Crystal  Functional  Near-Fermi-level density of states (DOS, window half-width ≈ 0.2 eV) [states/eV per atom]  Average Fermi velocity [10⁵ m/s]  Directionally averaged bare plasma frequency [eV]  ρ_0λ averaged over transport directions [10⁻¹⁶ Ω m²]  measured
Mo (molybdenum)  r2SCAN  0.570  8.263  8.665  6.246  plasma energy 5.78 eV (from infrared Drude fit, optical); Mo (Im-3m): product of resistivity and mean free path 7.7 10⁻¹⁶ Ω m² (film, 295 K, by Fuchs' model, Fuchs-Sondheimer fit of resistivity against thickness)